formula  symmetry  system  method  result  lab value
3C-SiC  -  -  PBEsol  length of lattice vector a 4.357 Å; ρ_calc 3.221 g/cm³; nearest-neighbor distance averaged over all atoms 1.886 Å; minimum distance from C to its nearest neighbors 1.886 Å; longest C–X distance (X = first-shell neighbor) 1.886 Å  a = 4.36 Å (3C, 300 K), density 3.2 g/cm³ (cubic, 298 K)
hcp Re  P6_3/mmc  -  PBEsol  length of lattice vector a 2.751 Å; lattice constant c 4.443 Å; ρ_calc 21.25 g/cm³; nearest-neighbor distance averaged over all atoms 2.731 Å  a = 2.762, c = 4.457 Å (hexagonal, 298 K), density 21 g/cm³ (hex)
YPtSb  F-43m  at 1.5 GPa  PBEsol  length of lattice vector a 6.500 Å; ρ_calc 9.812 g/cm³; nearest-neighbor distance averaged over all atoms 2.815 Å; minimum distance from Y to its nearest neighbors 2.815 Å; longest Y–X distance (X = first-shell neighbor) 2.815 Å; relative change in volume ΔV/V_0 -1.294 %  YPtSb (F-43m) at ambient pressure: a = 6.538 Å (polycrystal, powder X-ray diffraction at room temperature)
TiSiC2  P-4m2  -2% (110) biaxial strain  PBEsol  length of lattice vector a 3.176 Å; lattice constant c 9.043 Å; ρ_calc 3.644 g/cm³; nearest-neighbor distance averaged over all atoms 1.928 Å; minimum distance from Si to its nearest neighbors 1.889 Å; longest Si–X distance (X = first-shell neighbor) 1.913 Å  -
ordered Sc0.5Al0.5N  R-3m  -0.8% (0001) biaxial strain  PBEsol  length of lattice vector a 3.005 Å; lattice constant c 14.72 Å; ρ_calc 4.324 g/cm³; nearest-neighbor distance averaged over all atoms 2.099 Å; minimum distance from N to its nearest neighbors 2.072 Å; longest N–X distance (X = first-shell neighbor) 2.181 Å  -
B2 MgAg  Pm-3m  at a pressure of 15 GPa  PBEsol  length of lattice vector a 3.127 Å; ρ_calc 7.180 g/cm³; nearest-neighbor distance averaged over all atoms 2.708 Å; minimum distance from Ag to its nearest neighbors 2.708 Å; longest Ag–X distance (X = first-shell neighbor) 2.708 Å; relative change in volume ΔV/V_0 -13.69 %  MgAg (beta', Pm-3m) at ambient pressure: density 6.07 g/cm³ (single crystal, 200 K); MgAg (Pm-3m) at ambient pressure: a = 3.28 Å (diffraction)
Rb  Im-3m  +2.4% biaxial strain in the (111) plane  PBEsol  length of lattice vector a 5.634 Å; ρ_calc 1.589 g/cm³; nearest-neighbor distance averaged over all atoms 4.752 Å; minimum distance from Rb to its nearest neighbors 4.752 Å; longest Rb–X distance (X = first-shell neighbor) 4.921 Å; strain perpendicular to the (111) plane -1.543 %  unstrained Rb (bcc, Im-3m): a = 5.62 Å (equilibrium value at absolute zero); unstrained Rb (body-centered cubic, Im-3m): density 1.532 g/cm³
AlBNP  P3m1  +0.8% (0001) biaxial strain  PBEsol  length of lattice vector a 3.180 Å; lattice constant c 5.292 Å; ρ_calc 2.965 g/cm³; nearest-neighbor distance averaged over all atoms 1.772 Å; minimum distance from B to its nearest neighbors 1.595 Å; longest B–X distance (X = first-shell neighbor) 1.595 Å  -
D022 TaAl3  -  at a pressure of 9 GPa  PBEsol  length of lattice vector a 3.757 Å; lattice constant c 8.333 Å; ρ_calc 7.393 g/cm³; nearest-neighbor distance averaged over all atoms 2.657 Å; minimum distance from Al to its nearest neighbors 2.657 Å; longest Al–X distance (X = first-shell neighbor) 2.805 Å  TaAl3 (I4/mmm) at ambient pressure: density 7.02 g/cm³ (given as specific gravity); TaAl3 (D0_22, I4/mmm) at ambient pressure: a = 5.433 Å (enlarged cell, a is sqrt2 times conventional)
Li2AgIn  F-43m  -  PBEsol  length of lattice vector a 6.480 Å; ρ_calc 5.775 g/cm³; nearest-neighbor distance averaged over all atoms 2.806 Å  a = 6.572 Å (diffraction)
β-PdCu  -  at a pressure of 10 GPa  PBEsol  length of lattice vector a 2.915 Å; ρ_calc 11.40 g/cm³; nearest-neighbor distance averaged over all atoms 2.524 Å; minimum distance from Cu to its nearest neighbors 2.524 Å; longest Cu–X distance (X = first-shell neighbor) 2.524 Å; relative change in volume ΔV/V_0 -4.654 %  PdCu (CsCl type (B2), Pm-3m) at ambient pressure: a = 2.995 Å
rocksalt ScSb  Fm-3m  -  PBEsol  length of lattice vector a 5.810 Å; ρ_calc 5.646 g/cm³; nearest-neighbor distance averaged over all atoms 2.905 Å; avg. distance from Sb to its 6 NNs 2.905 Å  a = 5.834 Å (295 K, powder X-ray diffraction)
zinc-blende AlP  F-43m  -  PBEsol  length of lattice vector a 5.467 Å; ρ_calc 2.355 g/cm³; nearest-neighbor distance averaged over all atoms 2.367 Å; minimum distance from P to its nearest neighbors 2.367 Å; longest P–X distance (X = first-shell neighbor) 2.367 Å  a = 5.463 Å (cubic), density 2.42 g/cm³
KZnAs  P-6m2  -  PBEsol  length of lattice vector a 4.187 Å; lattice constant c 5.141 Å; ρ_calc 3.816 g/cm³; nearest-neighbor distance averaged over all atoms 2.788 Å  -
W  Im-3m  -  PBEsol  length of lattice vector a 3.153 Å; ρ_calc 19.48 g/cm³; nearest-neighbor distance averaged over all atoms 2.731 Å; minimum distance from W to its nearest neighbors 2.731 Å; longest W–X distance (X = first-shell neighbor) 2.731 Å  a = 3.165 Å (bcc, 298 K), density 19.3 g/cm³ (bulk)
Ru2Al3  I4/mmm  -  PBEsol  length of lattice vector a 3.072 Å; lattice constant c 14.27 Å; ρ_calc 6.984 g/cm³; nearest-neighbor distance averaged over all atoms 2.538 Å  -
hexagonal diamond Si  -  +1% (0001) biaxial strain  r2SCAN  length of lattice vector a 3.868 Å; lattice constant c 6.316 Å; ρ_calc 2.280 g/cm³; nearest-neighbor distance averaged over all atoms 2.368 Å; minimum distance from Si to its nearest neighbors 2.368 Å; longest Si–X distance (X = first-shell neighbor) 2.372 Å  unstrained Si (phase not stated): density 2.33 g/cm³ (77 K); unstrained Si (δ, hP4, P63/mmc): a = 3.8, c = 6.28 Å (metastable, decompressed from β-Si)
AlB2-type ZrB2  -  -2.4% (11-20) biaxial strain  PBEsol  length of lattice vector a 3.105 Å; lattice constant c 3.422 Å; ρ_calc 6.455 g/cm³; nearest-neighbor distance averaged over all atoms 2.006 Å; minimum distance from B to its nearest neighbors 1.775 Å; longest B–X distance (X = first-shell neighbor) 1.823 Å  unstrained ZrB2 (P6/mmm): a = 3.167, c = 3.529 Å, density 6.08 g/cm³
ThCr2Si2-type BaCu2S2  -  -  PBEsol  length of lattice vector a 3.840 Å; lattice constant c 12.41 Å; ρ_calc 5.965 g/cm³; nearest-neighbor distance averaged over all atoms 2.534 Å; minimum distance from Cu to its nearest neighbors 2.364 Å; longest Cu–X distance (X = first-shell neighbor) 2.364 Å  a = 3.91 Å
C54-TiSi2  -  [010] axis strained uniaxially by +0.75%  PBEsol  length of lattice vector a 4.759 Å; lattice parameter b 8.243 Å; lattice constant c 8.494 Å; ρ_calc 4.148 g/cm³; nearest-neighbor distance averaged over all atoms 2.523 Å; minimum distance from Ti to its nearest neighbors 2.536 Å  TiSi2 (Fddd): a = 4.8, b = 8.268, c = 8.552 Å (diffraction, on the paper's own axes); unstrained TiSi2 (Fddd): density 4 g/cm³ (300 K)
rocksalt NaCl  -  -  PBEsol  length of lattice vector a 5.595 Å; ρ_calc 2.217 g/cm³; nearest-neighbor distance averaged over all atoms 2.797 Å; minimum distance from Cl to its nearest neighbors 2.797 Å; longest Cl–X distance (X = first-shell neighbor) 2.797 Å  a = 5.64 Å (cubic), density 2.165 g/cm³ (rock salt)
AgAl3  P-6m2  -  PBEsol  length of lattice vector a 2.872 Å; lattice constant c 9.136 Å; ρ_calc 4.803 g/cm³; nearest-neighbor distance averaged over all atoms 2.804 Å  -
L12 Ag3In  -  at a pressure of 5 GPa  PBEsol  length of lattice vector a 4.080 Å; ρ_calc 10.72 g/cm³; nearest-neighbor distance averaged over all atoms 2.885 Å; minimum distance from Ag to its nearest neighbors 2.885 Å; longest Ag–X distance (X = first-shell neighbor) 2.885 Å; relative change in volume ΔV/V_0 -4.277 %  Ag3In (Pm-3m) at ambient pressure: a = 4.144 Å (diffraction)
hexagonal WC  P-6m2  +3% biaxial strain in the (0001) plane  PBEsol  length of lattice vector a 2.985 Å; lattice constant c 2.797 Å; ρ_calc 15.06 g/cm³; nearest-neighbor distance averaged over all atoms 2.220 Å; minimum distance from C to its nearest neighbors 2.220 Å; longest C–X distance (X = first-shell neighbor) 2.220 Å  unstrained WC (hexagonal, P-6m2): a = 2.903, c = 2.833 Å, density 15630 kg/m³, or 15.63 g/cm³